DFT results

Formula & Symmetry & Case & Functional & Remark & Result & expt. \\
\hline
monoclinic Cd$_5$HgTe$_6$ & #5 & - & MACE-MPA-0 (machine-learned potential) & without LO-TO splitting & highest Γ-point phonon frequency 137 cm^-1 & - \\
monoclinic KAgInCl$_6$ & #5 & (100) face, d$_{slab}$ = 3.5 Å & DFT (LDA) & - & electron work function 6.37 eV & - \\
tetragonal YZrCo$_2$ & #123 & (110) face, d$_{slab}$ = 6.8 Å & DFT (PBEsol) & doubtful & total magnetic moment per atom 0.00 Bohr magnetons per atom & - \\
Nb$_2$CuC MAX phase & - & - & DFT (r2SCAN) & - & a 3.130 Å; unit-cell parameter c 13.17 Å & a = 3.153, c = 13.587 Å (powder, X-ray diffraction) \\
FeSO4 & Pmn21 & (100) surface, 8.9 Å film & GAM & not the ground state & total magnetic moment per atom 0.67 Bohr magnetons per atom & - \\
rock-salt GaTe & Fm-3m & (110) surface, 10.2 Å film & DFT (r2SCAN) & - & nearest-neighbor distance averaged over all atoms 2.841 Å; film thickness (nucleus to nucleus) 8.474 Å; minimum nearest-neighbour distance 2.793 Å & - \\
orthorhombic HfNb$_2$P & #63 & Mo substituting for Hf, 1 out of 6 & r2SCAN+SOC & - & N(E) within ~0.4 eV of E$_F$ 0.442 states/eV per atom & - \\
tetragonal Zr$_3$Se$_2$ & #139 & C substituting for Se, 10% C doping & DFT (r2SCAN) & - & a 3.603 Å; unit-cell parameter c 16.66 Å; mean dopant–neighbour distance over the 5 closest atoms 2.316 Å; relative change in mean atomic volume -3.323 % & - \\
Al2Se3 & P3m1 & - & sX-LDA & - & calculated band gap 1.81 eV & Al2Se3 (α): band gap = 3.1 eV \\
monoclinic SrVO$_3$ & #11 & Sb substituting for vanadium, 1 out of 6 & hybrid DFT (HSE06) & - & calculated HOMO-LUMO gap 1.536 eV; net spin magnetic moment per cell 4 μ_B; largest atomic spin magnetic moment 0.794 μ_B & - \\
orthorhombic Co$_2$PtNi$_3$ & #38 & (010) face, d$_{slab}$ = 6.4 Å & hybrid DFT (HSE06) & doubtful: the run may have ended in a false, metastable or unconverged electronic or spin state & electron work function 4.36 eV & - \\
cubic Ni & #225 & W substitutional, 12.5% W doping & DFT (r2SCAN) & - & N(E) within ~0.4 eV of E$_F$ 1.003 states/eV per atom; spin polarisation near the Fermi level -33.30 %; net spin magnetic moment per cell 1.713 μ_B; largest atomic spin magnetic moment 0.909 μ_B & - \\
trigonal RaCa$_2$As$_2$ & #164 & (11-20) face, d$_{slab}$ = 9.7 Å & hybrid DFT (HSE06) & - & calculated minimum vertical band gap 1.578 eV & - \\
monoclinic SrV$_2$O$_6$ & #12 & - & MS0 & doubtful & m$_e$* 2.11 m0 & - \\
orthorhombic NiPS & #29 & (010) face, d$_{slab}$ = 11.0 Å & hybrid DFT (HSE06) & doubtful: it includes the strain energy of another functional's geometry & γ$_{surf}$ 0.11 J/m2 & - \\
trigonal HfPt$_2$S$_3$Se$_3$ & #156 & neutral S antisite on the Pt site (next to 6 S), relative to the pure elements, supercell of 36 atoms & DFT (LDA) & doubtful: it includes the strain energy of another functional's geometry & formation energy 2.30 eV & - \\
BaMgAg & - & (001) film, about 9 Å thick (on the ordered crystal's own axes), with Eu for the outermost Ba & hybrid DFT (HSE06) & - & spin polarisation near the Fermi level 8.19 %; largest atomic spin magnetic moment 7.015 μ_B & - \\
tetragonal Cu$_2$ZnGeTe$_4$ & #82 & In substituting for Ge, 1 out of 5 & DFT (LDA) & - & calculated HOMO-LUMO gap 0.000 eV & - \\
cubic CaAuBi & #216 & (110) face, d$_{slab}$ = 4.8 Å & DFT (LDA) & doubtful: it includes the strain energy of another functional's geometry & γ$_{surf}$ 0.90 J/m2 & - \\
tetragonal MgCe$_6$Sn & #123 & - & DFT (r2SCAN) & - & total magnetic moment per atom 1.07 Bohr magnetons per atom & - \\
tetragonal ordered ScSbSe$_{0.5}$S$_{0.5}$ & #99 & - & DFT (PBEsol) & - & mean atomic volume 21.7 Å3/atom & - \\
orthorhombic Pd$_5$Ag & #65 & (010) face, d$_{slab}$ = 17.6 Å & r2SCAN+D3(BJ)-ATM+SOC & - & electron work function 5.09 eV & - \\
rhombohedral BaPtGa$_2$ & #166 & - & HISS+SOC & - & N(E) within ~0.2 eV of E$_F$ 0.629 states/eV per atom; average v$_F$ 5.140 10⁵ m/s & - \\
monoclinic Al$_2$O$_3$ & #14 & (010) face, d$_{slab}$ = 12.0 Å & DFT (r2SCAN) & - & ionization potential 7.59 eV & - \\